Co2FeSe3 (R-3c), double counting: fixed, kelvin: 600
functional: PBEsol+DMFT at 600 K with a fixed double counting
magnetic-ion PDOS normalized to the total DOS at the poorer DMFT gap edge (0 when the gap is absent or determined by a wide band): 0.00 %

lutetium vanadium oxide (Lu2VO5) (I-4)
functional: r2SCAN+U
largest atomic magnetic moment: 0.78 μB
saturation magnetization: 0.12 T
energy of the lowest non-ferromagnetic order relative to the ferromagnetic state: 4 meV per magnetic atom

iron cobalt arsenide (Fe3CoAs4) (Pm)
functional: r²SCAN
mass per unit volume: 7.87 g/cm3
energy relative to the most stable decomposition products: 61 meV/atom
E_coh: 3.89 eV/atom
D(E_F): 0.34 per eV per atom

chromium titanium niobium oxide (CrTiNb8O7) (P4/mmm)
functional: GGA-PBEsol
calculated bandgap: 0.00 eV

scandium gallium chromium selenide (ScGa2CrSe6) (Cm)
functional: r2SCAN+rVV10
volume: 23.5 Å³/atom

Mn3Ni2Be20Al5 intermetallic (Imm2)
functional: r²SCAN
net magnetization: 0.00 Bohr magnetons per atom

MgTe (P42/mmc)
functional: an optimally tuned hybrid (PBE-based, with a spin-orbit correction)
calculated smallest vertical gap minus fundamental gap at the optimally tuned hybrid level: 0.38 eV

CuMgSnVO6 (P2_1/c)
functional: r2SCAN+U
volume: 11.7 Å³/atom

YMnO2(BO3) (P3)
functional: r2SCAN+U
calculated bandgap: 0.93 eV

iron gallium germanide (Fe2Ga2Ge3) (Amm2)
functional: r²SCAN
largest atomic magnetic moment: 2.88 μB
saturation magnetization: 0.49 T
magnitude of the spin polarization at the Fermi level: 39 %

Bi4O2(SO4)S3 (P1)
functional: r2SCAN+rVV10
calculated E_g (direct): 1.19 eV

Sc4As2S3 (I4/mmm)
functional: r2SCAN+rVV10
volume: 20.9 Å³/atom

scandium indium oxide (ScIn5O4) (P-3)
functional: r²SCAN
net magnetization: 0.00 Bohr magnetons per atom

magnesium rhodium arsenide (Mg2RhAs) (P6_3/mmc)
functional: r²SCAN
G: 44.6 GPa
modulus of elasticity in tension: 116 GPa

Zn2GaAsN4 (I-42m)
functional: AFQMC on cohesion (against r2SCAN)
AFQMC correction to the cohesive energy: 0.08 eV/atom

Ba2GaSe3 (C2/m)
functional: r²SCAN
net magnetization: 0.00 Bohr magnetons per atom

vanadium chromium germanide (VCrGe2) (Cmmm)
functional: r²SCAN
mass per unit volume: 6.30 g/cm3
energy relative to the most stable decomposition products: 85 meV/atom
E_coh: 4.07 eV/atom
D(E_F): 0.43 per eV per atom

Al4As2Se3 (Cm)
functional: r2SCAN+rVV10
net magnetization: 0.00 Bohr magnetons per atom

Lu3RhO6 (Ia-3)
functional: r2SCAN+rVV10
volume: 13.1 Å³/atom

manganese silicide (Mn8Si) (R-3)
functional: r²SCAN
ΔH_f: -0.05 eV/atom

iron ruthenium germanide (FeRuGe) (Pnma)
functional: r²SCAN
volume: 13.4 Å³/atom

K6OSe2 (Cmce), start: r²SCAN
functional: G0W0@r2SCAN
minimum direct band gap E_g (G0W0 on r2SCAN): 2.85 eV
lowest direct bandgap relative to the fundamental bandgap (one-shot GW from r2SCAN): 0.00 eV

MnFe3Al (P21/c)
functional: r²SCAN
largest atomic magnetic moment: 3.32 μB
saturation magnetization: 2.01 T
magnitude of the spin polarization at the Fermi level: 29 %
energy of the lowest non-ferromagnetic order relative to the ferromagnetic state: 70 meV per magnetic atom

MgSO3·5H2O (P1)
functional: HSE
calculated bandgap: 6.48 eV

Cu3GeO5 (P-1)
functional: r²SCAN
mass per unit volume: 5.79 g/cm3
energy relative to the most stable decomposition products: 50 meV/atom
E_coh: 4.38 eV/atom

CuBO3 (R-3c)
functional: HSE
calculated E_g (direct): 2.42 eV

barium iridium oxide (Ba3Ir2O9) (R-3c), (01-12) surface plane
functional: r²SCAN
ionization potential (IP): 5.25 eV

K2SnTe3 (Cmce)
functional: r²SCAN
volume: 37.1 Å³/atom
lab value: volume 36.01 Å³/atom (170 K, diffraction)

Na3FeSc2Ir2O9 (R3m)
functional: r²SCAN
mass per unit volume: 6.43 g/cm3
energy relative to the most stable decomposition products: 67 meV/atom
E_coh: 5.35 eV/atom

BiRuF7 (I4/m)
functional: r2SCAN+rVV10
ΔH_f: -2.15 eV/atom

barium ruthenium oxide (Ba5Ru2O10) (P6_3/mmc)
functional: HSE
calculated E_g (direct): 2.34 eV

MnCoP (Pnma)
functional: r²SCAN
bulk elastic modulus: 172 GPa